Simulation summary

PtCu₉Au₂ (No. 123) | DFT (r2SCAN) | CIE 1976 lightness: 84 | colour parameter a*: 1 | colour coordinate b*: 7 | CIE 1976 a,b chroma: 7
BaCu₂V₂O₈ (No. 122) | DFT (r2SCAN) | slope of Eg versus pressure: -40.0 meV/GPa | calculated band gap volume deformation potential: 2.61 eV | calculated aV (lowest direct gap): 2.80 eV | d(log moment)/d(log volume): 0.14 | bulk modulus B: 65.2 GPa
C₃₆H₃₈ (No. 2) | r²SCAN+rVV10 | V/N: 8.4 A^3/atom [observed: volume = 8.83 Å³/atom (133 K, diffraction)]
C2H8CdN4O8Re2S2 (P-1) | r²SCAN+rVV10 | per-atom electron population of the occupied O(2p) states: 4.7 | band center ε_2p − E_VBM of occupied O states: -3.19 eV | per-atom electron population of the occupied N(2p) states: 4.0 | band center ε_2p − E_VBM of occupied N states: -5.59 eV | per-atom electron population of the occupied H(1s) states: 0.5 | band center ε_1s − E_VBM of occupied H states: -7.84 eV